Simulation summary

Q: What does DFT-r2SCAN give for Hf5Co2Te2 in Cmcm?
A: The total magnetic moment per atom is 0.00 Bohr magnetons per atom.

Q: What does DFT-r2SCAN give for the (211) LuPt8 surface in I4/mmm, no. 139?
A: The WF is 4.83 eV.

Task: estimate the DFT-r2SCAN result for NiCdBi in F-43m, no. 216.
Answer: E_f 0.01 eV atom⁻¹

Q: What does DFT-r2SCAN give for LiCuHfSe3 in Pnma, no. 62?
A: The mass density is 6.51 g/cm³, the decomposition energy ΔE_d (compound minus competing phases) is 4 meV per atom and the cohesion energy is 4.42 eV atom⁻¹.

Task: estimate the QSGW with the vertex result for CdGaSbTe in R3m, no. 160.
Answer: quasiparticle band gap from QSGW including vertex corrections 0.85 eV and minimum vertical gap E_g,dir at the vertex-corrected QSGW level 0.85 eV

Task: estimate the RPBE result for the (110) surface of SrNi4Zn8 in I4/mmm (slab: large) (remark: relaxed again to a volume 8% larger than its try's).
Answer: RPBE-calculated hydrogen adsorption energy ΔE_H* -0.67 eV, ΔE_ads(CO) at the RPBE level -2.15 eV and relative adsorption energy E_ad(H) − E_ad(CO) at the RPBE level 1.48 eV

Q: What does the study of a defect (r2SCAN+rVV10, against HSE06's band edges) give for interstitial Pd (Pd_i) in Ag2MgGeSe4 in I-4, no. 82?
A: The E_f(defect) at E_F = (E_V + E_C)/2 for the most favorable chemical potentials is 1.30 eV and the interstitial E_f at E_F = E_g/2 (elemental chemical potential) is 0.65 eV.

Q: What does r2SCAN+rVV10 give for the (113) surface of Y2Zn5Si in P21/m?
A: The surface energy per unit area is 1.45 J m-2.

Task: estimate the r2SCAN+U+rVV10 result for the (010) surface of Mn3V2O8 in Cmce.
Answer: surface energy per unit area 1.14 J m-2

Task: estimate the r2SCAN+rVV10 result for the (010) BaYCuSe3 surface in Cmcm, no. 63.
Answer: surface energy per unit area 0.74 J m-2

Q: What does DFT-r2SCAN give for a single tungsten impurity atom in Hf5N4 in R-3m, no. 166?
A: The W solution enthalpy is 1.41 eV, the enthalpy of solution of W at saturation is 1.48 eV and the relaxation volume of the W solute is -4.9 Å^3.

Task: estimate the r2SCAN+U result for Bi2CoMnO6 in C2/c.
Answer: maximum atomic magnetic moment μ_max 2.75 μB, magnetization 0.59 T and energy advantage of parallel spin alignment over the best alternative arrangement 7 meV per magnetic atom

Task: estimate the r2SCAN+U result for Ca16Cr15SeO48 in P-1, no. 2 (remark: the magnetic order is undecided).
Answer: maximum atomic magnetic moment μ_max 2.17 μB, magnetization 0.11 T and energy advantage of parallel spin alignment over the best alternative arrangement -6 meV per magnetic atom

Q: What does DFT-r2SCAN give for Na4TiO4 in P-1?
A: The total magnetic moment per atom is 0.00 Bohr magnetons per atom.

Task: estimate the DFT-r2SCAN result for Hf4Zr2N5 in C2/m, no. 12.
Answer: E_f -1.78 eV atom⁻¹

Task: estimate the r2SCAN+rVV10 result for Mn5SiB2 in I4/mcm.
Answer: calculated E_g 0.00 eV
In the lab, Mn5SiB2 (I4/mcm) shows a band gap of 0 eV (metallic, no gap).

Task: estimate the DFT-r2SCAN result for Tc4Al3 in I4/mmm.
Answer: mean atomic volume 13.9 Å^3/atom

Task: estimate the DFT-r2SCAN result for the (001) Sc5Si4 surface in Cmce, no. 64.
Answer: surface energy per unit area 1.40 J m-2

Q: What does DFT-r2SCAN give for YMg2Si2 in P-3m1?
A: The mean E_vac for a set of vacancies is 0.88 eV.

Task: estimate the the study of a defect (r2SCAN, against HSE06's band edges) result for interstitial Mg (Mg_i) in Al2CTe in I-42d, no. 122.
Answer: E_f(defect) at E_F = (E_V + E_C)/2 for the most favorable chemical potentials 2.19 eV and interstitial E_f at E_F = E_g/2 (elemental chemical potential) 0.91 eV

Task: estimate the the study of a defect (r2SCAN+rVV10, against HSE06's band edges) result for an As substitutional on Se (AsSe) in NbSeF9 in R3, no. 146.
Answer: E_f(defect) at E_F = (E_V + E_C)/2 for the most favorable chemical potentials 0.63 eV

Task: estimate the DFT-r2SCAN result for a single technetium impurity atom in ScHf5N4 in C2/m, no. 12.
Answer: solution energy of Tc on the Hf site 1.59 eV, solution energy of Tc on the Hf site at saturation 2.48 eV and volume change per Tc atom substituting for Hf -6.5 Å^3

Task: estimate the r2SCAN+rVV10 result for a neutral vacancy on the Sb sublattice (VSb) in Sb2AsTe in R-3m, no. 166 (Sb-rich growth conditions).
Answer: ΔE_f -0.35 eV

Task: estimate the r2SCAN+rVV10 result for AgSbTe in Pnma, no. 62.
Answer: mass density 6.06 g/cm³, decomposition energy ΔE_d (compound minus competing phases) 64 meV per atom, cohesion energy 2.84 eV atom⁻¹ and N(E_F) 0.08 per eV per atom